Simulation summary

## SrCaBi4O8 [Cm], +2.4% equibiaxial strain in (100)
rVV10 results
volume per atom: 19 Å³ per atom

## PbO [P2_13]
DSH results
calculated minimum vertical band gap: 3.556 eV
measured: PbO (P4/nmm): smallest direct gap = 2.84 eV (300 K, optical absorption)

## Rb2HfBr4I2 [C2/m]
MS-PBEl results
formation energy per atom: -1.6 eV/atom

## CaZnSn [C2/m]
N12 results
mean density of states in a window of roughly ±0.2 eV centred on EF: 0.421 states/eV per atom